Calculated properties

| crystal | symmetry | system | functional | remark | result | measured |
|---|---|---|---|---|---|---|
| WTaSe3Te | P3m1 | under uniaxial strain of -2.4% in the [11-20] direction, other dimensions fixed | PBE+D3(BJ) | - | mean distance to the nearest neighbour 2.587 Å; shortest distance from Se to its first shell of neighbours 2.541 Å; longest distance from Se to its first shell of neighbours 2.574 Å | - |
| nickeline (NiAs) | P63/mmc | -3% equibiaxial strain in (0001), other strain components zero | MACE-MPA-0 (machine-learned potential) | without LO-TO splitting | highest zone-center phonon 298 cm⁻¹ | - |
| cubic PbZrO3 | Pm-3m | - | PBE+U | doubtful | hole mass (harmonic mean over directions) 1.624 m_e | - |
| Cu4OS | P-43m | under uniaxial strain of +2% in the [111] direction, other dimensions fixed | PBE+D3(BJ) | - | energy relative to the unstrained cell 1.734 meV/atom; uniaxial stress, positive in tension 1.746 GPa | - |
| ScB5N6 | R32 | - | PBE+D3(BJ) | - | electron effective mass 0.69 electron masses | - |
| GeSi3C3Sn | P3m1 | +1.2% isotropic strain within the (11-20) plane | GGA-PBE | - | density of states within about 0.2 eV of the Fermi level 0.150 states/eV per atom; energy relative to the unstrained cell 3.784 meV/atom; mean in-plane stress, positive in tension 3.565 GPa | - |
| Hf2MoS3Te3 | Cm | - | rev-vdW-DF2 | - | density of states within about 0.2 eV of the Fermi level 0.588 states/eV per atom | - |
| kotulskite (PdTe) | P63/mmc | - | GGA-PBE | - | density of states within about 0.2 eV of the Fermi level 0.488 states/eV per atom; mean Fermi velocity 6.020 10⁵ m/s | - |
| cubic GaAs | - | +2% equibiaxial strain in (001), other strain components zero | SevenNet-0 (machine-learned potential) | without LO-TO splitting | highest zone-center phonon 210 cm⁻¹ | unstrained GaAs (F-43m): highest zone-centre phonon = 269 cm⁻¹ (far-infrared ellipsometry) |
| Bi2Te3 | R-3m | - | SevenNet-l3i5+D3(BJ) (machine-learned potential) | - | bulk modulus 36 GPa | bulk modulus = 32.5 GPa (alpha, rhombohedral tetradymite) |
| TiSi2GeO8 | P-1 | under 8 GPa pressure | GGA-PBEsol | - | hole mass (harmonic mean over directions) 1.419 m_e | - |
| YSeH | P-6m2 | +1.5% isotropic strain within the (0001) plane | PET-OMat-S (machine-learned potential) | - | volume 17 Å³ per atom | - |